DFT results

| Formula | Symmetry | Case | measured | Functional | Calculated bandgap [eV] |
|---|---|---|---|---|---|
| Pb₆GeSi₅ | P3m1, no. 156 | on the lattice of Sn6GeSi5 | - | HSE06 hybrid DFT | 0.00 |
| ordered Cs₀.₅Li₁.₅S | P4̄m2, no. 115 | - | - | HSE06 hybrid DFT | 2.77 |
| AlCo | Pnma | - | AlCo (Pm-3m): band gap 0 eV (metallic, no gap) | r2SCAN meta-GGA | 0.00 |
| Ti₄O₅ | I4/m, no. 87 | +2% biaxial strain in the (001) plane, other dimensions held | - | HSE12s | 0.00 |
| CuBiW2O8 | P1 | at 10 GPa | CuBiW2O8 (P1) at ambient pressure: band gap 1.8 eV (powder, UV-visible absorption) | GW (G₀W₀@r²SCAN) | 0.55 |
| Sr₂CaGa₂As₄ | C2/m, no. 12 | -3.6% biaxial strain in the (001) plane | - | HSE12s | 0.43 |
| CaNi₂Sb₂ | I4/mmm, no. 139 | on the lattice of SrNi2Sb2 | - | r²SCAN+SOC | 0.00 |
| LaCdIn | P6₃mc, no. 186 | - | - | HSE06 hybrid DFT | 0.00 |
| RuIrNi₃Al₅ | P1̄, no. 2 | P-1 order with 67% unlike pairs | - | HSE06 hybrid DFT | 0.00 |
| Rh₃IrAl₄ | P4/mmm, no. 123 | at 2.5 GPa | - | HSE06 hybrid DFT | 0.00 |
| Mg₄ZnSSe₄ | P1, no. 1 | -2% uniaxial strain along [001] | - | HSE06 hybrid DFT | 3.45 |
| BiGa2AlN4 | Aem2 | - | - | revPBE0 | 1.75 |
| InAl₂As₃ | Cm, no. 8 | Imm2 order | - | SCAN0 | 2.82 |
| In₅N₂As₂Sb | R3m, no. 160 | +2% uniaxial strain along [0001], other dimensions held | - | HSE06 hybrid DFT | 0.00 |
| ordered Ta₀.₅Nb₀.₅Pd₃ | P6̄m2, no. 187 | -1% biaxial strain in the (11-20) plane | - | DFT (PBEsol) | 0.00 |
| Ag₂MnSiS₄ | I4̄2m, no. 121 | spins 120° spiral | - | B3LYP | 2.87 |